First-principles data

Task: estimate the PBEsol result for Ca5Ga2As6 (space group Pbam, #55).
Answer: volume per atom 23 Å^3/atom
Experiment gives Ca5Ga2As6 (Pbam) a volume of 23.90 Å³/atom (diffraction).

Q: What does PBE give for antiperovskite Co3AlC?
A: The volume per atom is 10 Å^3/atom.

Q: What does r2SCAN give for Zr2Si3C2Ge3 (space group R3m, #160)?
A: The volume per atom is 18 Å^3/atom.

Q: What does PBEsol give for HfTa2Nb3C6 (space group Cm, #8) (-3% (100) biaxial strain)?
A: The volume per atom is 11 Å^3/atom.

Task: estimate the vdW-DF-cx result for W3MoS8 (space group P-6m2).
Answer: volume per atom 18 Å^3/atom

Task: estimate the PET-OMAD-S (machine-learned potential) result for SnSi2O6 (space group C2, #5) (uniaxial strain ∥ [100]: +2%).
Answer: volume per atom 14 Å^3/atom

Task: estimate the MACE-MPA-0+D3(BJ) (machine-learned potential) result for ZnCdTe2 (space group P-4m2, #115) (external pressure of 1.5 GPa).
Answer: volume per atom 31 Å^3/atom

Task: estimate the PET-MAD-S 1.6+D3(BJ) (machine-learned potential) result for YAlO3 (space group R-3, #148) (external pressure of 4.5 GPa).
Answer: volume per atom 11 Å^3/atom
In the lab, YAlO3 (P63/mmc) at ambient pressure shows a volume of 12.34 Å³/atom (diffraction).

Q: What does PBEsol give for CuAuRe2O8 (space group I-4)?
A: The volume per atom is 13 Å^3/atom.

Q: What does SevenNet-0 (machine-learned potential) give for KCdBi (space group P4/nmm, #129)?
A: The volume per atom is 36 Å^3/atom.

Q: What does PBE give for Zn2Ta2O7 (space group C2/m)?
A: The volume per atom is 14 Å^3/atom.

Q: What does r2SCAN+rVV10+SOC give for trigonal Te (space group P3121) (at 4 GPa)?
A: The volume per atom is 31 Å^3/atom.
Experiment gives Te (P3121) at ambient pressure a volume of 33.99 Å³/atom (diffraction).

Q: What does PBE give for NiO (space group Fm-3m, #225) (remark: not the ground state; doubtful)?
A: The volume per atom is 9 Å^3/atom.
Experiment gives it a volume of 9.11 Å³/atom (diffraction).

Q: What does PBE give for NbCrCSi (space group Pmm2)?
A: The volume per atom is 12 Å^3/atom.

Task: estimate the PBE+rVV10L result for delta′-NbN.
Answer: volume per atom 11 Å^3/atom
In experiments on it, the volume is 10.55 Å³/atom (diffraction).

Q: What does r2SCAN give for RuB2 (space group Pmmn) (+1% uniaxial strain along [001])?
A: The volume per atom is 9 Å^3/atom.
Measurements on unstrained RuB2 (Pmmn) find a volume of 8.97 Å³/atom (diffraction).